First-principles data

* AgCd2Y3 (space group P4/mmm): HSE06 hybrid DFT lowest q = 0 optical phonon frequency ν_opt (minus sign if imaginary) 69.12 cm⁻¹
* S5TeTiV2 (space group P3m1): rVV10 lowest q = 0 optical phonon frequency ν_opt (minus sign if imaginary) 18.38 cm⁻¹
* F2HNa3 (space group Immm): GW (G0W0@r2SCAN) calculated band gap Eg 8.44 eV
* NbNi (space group P4/mmm), lattice parameters set to VNi values: PET-OMat-S (machine-learned potential) (remark: without LO-TO splitting) top zone-centre optical mode 354 cm⁻¹
* Al2SiSnSr (space group I4mm): PET-OMAD-S (machine-learned potential) (remark: doubtful: it relaxed to a cell whose proportions differ from the given one's by over 8%) stiffness matrix element C44 4.15 GPa, Poisson's ratio (Voigt–Reuss–Hill average) 0.416, longitudinal wave speed cL in a polycrystal 3.585 km/s, transverse sound velocity vt of the polycrystalline aggregate 1.356 km/s, elastic-constant Debye temperature TD 160.7 K
* InGaSeTe (space group P3m1): MACE-MPA-0+D3(BJ) (machine-learned potential) volume per atom 29.8 Å³/atom
* IrMo2Si3 (space group P4/mmm), +2% (110) biaxial strain: HSE03 calculated band gap Eg 0.00 eV
* AlInO3 (space group R3c): PET-OMat-S (machine-learned potential) (remark: without LO-TO splitting) top zone-centre optical mode 656 cm⁻¹
* HfYZn2 (space group P4/mmm): r2SCAN meta-GGA formation energy per atom -0.28 eV per atom
* AgCu2Mg3 (space group P-3m1): PET-OMat-S (machine-learned potential) bulk modulus K 66 GPa
* AuBaSn3 (space group I4mm): r2SCAN meta-GGA c-axis resistivity–mean free path product 81.70 10⁻¹⁶ Ω m²
* Pd3Se5Te (space group R3): MACE-MPA-0 (machine-learned potential) (remark: without LO-TO splitting) top zone-centre optical mode 186 cm⁻¹
* ordered TaGe0.25Si1.75 (space group P4mm): r2SCAN meta-GGA volume per atom 14.7 Å³/atom
* TiCo2Pt (space group P4/mmm), -2.25% biaxial strain in the (001) plane, other dimensions held: r2SCAN meta-GGA (remark: doubtful; without LO-TO splitting) top zone-centre optical mode 281 cm⁻¹
* CaC2-type BaO2: HSE06 hybrid DFT unit-cell parameter a 3.804 angstrom, density ρ 5.667 g/cc, average nearest-neighbour interatomic distance 1.877 angstrom, shortest bond length from O to its first coordination sphere 1.468 angstrom, longest O–X distance (X = first-shell neighbor) 1.468 angstrom; vs experimental value: a = 5.384 Å (CaC2 type, larger face-centred tetragonal cell), density 5.43 g/cm³ (tetragonal)
* TaV2W2Mo (space group Amm2), on the lattice of TaNb2W2Mo: r2SCAN meta-GGA average nearest-neighbour interatomic distance 2.744 angstrom, average distance from the V site to the atoms in its nearest-neighbour shell 2.893 angstrom
* Li3Zn (space group I4/mmm): optB88-vdW (remark: without LO-TO splitting) top zone-centre optical mode 429 cm⁻¹
* delafossite AgAlO2 (space group R-3m), +2.4% biaxial strain parallel to (10-10), zero out-of-plane strain: HSE06 hybrid DFT calculated lowest direct bandgap 4.034 eV, total energy per atom referenced to zero strain 17.25 meV per atom, average in-plane stress (tensile positive) 9.780 GPa
* LaY3O6 (space group Cm): r2SCAN meta-GGA maximum phonon frequency at Γ (simulation cell) 590.5 cm⁻¹, enthalpy of mixing ΔH_mix from the C2/m end members Y2O3 and La2O3 18.97 meV per atom
* ordered MnCo2Al1.5In1.5 (space group I4/mmm): HSE06 hybrid DFT electronic density of states near the Fermi level (within about 0.4 eV) 0.341 states/eV per atom, spin polarization P close to the Fermi level -48.01 %, largest local magnetic moment (spin contribution) 4.311 μB
* Ga2InSb3 (space group C2/m): r2SCAN meta-GGA (remark: doubtful: the gap is so narrow that the bands may be crossed or inverted) calculated band gap Eg 0.08 eV
* Bi4SbY5 (space group Immm): SevenNet-l3i5 (machine-learned potential) (remark: without LO-TO splitting) top zone-centre optical mode 149 cm⁻¹
* AgBaInSn2 (space group Imm2): GAM formation energy per atom -0.17 eV per atom
* Ge (space group Pbam): GFN1-xTB (tight binding) volume per atom 25.1 Å³/atom; vs experimental value: Ge (Fd-3m): volume 22.63 Å³/atom (diffraction)
* KPS2 (space group P-3m1): r2SCAN meta-GGA volume per atom 21.4 Å³/atom
* Sn7GeAs8Se8 (space group P2), at 1 GPa: PET-OMat-S+D3(BJ) (machine-learned potential) volume per atom 26.8 Å³/atom
* ordered Mg0.25Cd0.25Hg0.25Zn0.25S (space group Pm): DFT (PBEsol) volume per atom 22.8 Å³/atom
* NbSn2S2Se4 (space group P3m1): HSE06 hybrid DFT (remark: doubtful: it includes the strain energy of another functional's geometry) formation energy per atom -0.51 eV per atom
* IrNd6O12 (space group R-3): SevenNet-0 (machine-learned potential) lowest q = 0 optical phonon frequency ν_opt (minus sign if imaginary) 81.58 cm⁻¹
* CaHfGeO5 (space group C2/c): RS-DDH+SOC calculated band gap Eg 6.63 eV
* Rh3Zn (space group P4/mmm): DFT (PBEsol) formation energy per atom -0.14 eV per atom
* hexagonal close-packed Al, ε_[0001] = -1.6%, uniaxial: HISS volume per atom 16.1 Å³/atom; vs experimental value: unstrained Al (Fm-3m): volume 16.60 Å³/atom (diffraction)